{"compound": "Lu1 O4 Ta1", "space_group": "I41/a, #88", "method": "r2SCAN+U", "V/N [Å3/atom]": 11.8, "measured": "Lu1 O4 Ta1 (P2/c): volume 11.92 Å³/atom (diffraction)"}
{"compound": "Ge1 S16 Zn15", "space_group": "I-43m, #217", "method": "DFT-r2SCAN", "V/N [Å3/atom]": 20.0}
{"compound": "Ir1 Sn2", "space_group": "Cmce, #64", "method": "DFT-r2SCAN", "V/N [Å3/atom]": 20.6, "measured": "Ir1 Sn2 (Fm-3m): volume 21.22 Å³/atom (diffraction)"}
{"compound": "F6 O1 Pb2 Ti1", "space_group": "P1, #1", "method": "DFT-r2SCAN", "V/N [Å3/atom]": 14.4}
{"compound": "ordered Mg0.6Zn0.4O", "space_group": "R-3m, #166", "method": "DFT-r2SCAN", "V/N [Å3/atom]": 9.4}
{"compound": "Bi1 Ge3 Th4", "space_group": "I4/mmm, #139", "method": "r2SCAN+rVV10", "V/N [Å3/atom]": 29.5}
{"compound": "Ca2 Hf1 O13 Si3 Y2", "space_group": "P-1, #2", "method": "r2SCAN+rVV10", "V/N [Å3/atom]": 11.7}
{"compound": "Ag2 Ba1 Si1 Te4", "space_group": "I-42m, #121", "method": "r2SCAN+rVV10", "V/N [Å3/atom]": 31.5}
{"compound": "Cr4 N5 Zr1", "space_group": "C2/m, #12", "method": "DFT-r2SCAN", "V/N [Å3/atom]": 9.7}
{"compound": "S4 Sn2 Th1", "space_group": "I4/mmm, #139", "method": "HSE06+D3", "V/N [Å3/atom]": 23.8}
{"compound": "O3 V1 Y1", "space_group": "Pnma, #62", "method": "r2SCAN+U", "V/N [Å3/atom]": 11.3, "measured": "volume 11.14 Å³/atom (diffraction)"}
{"compound": "Cu2 Mg1 Si2", "space_group": "I4/mmm, #139", "method": "DFT-r2SCAN", "V/N [Å3/atom]": 14.9}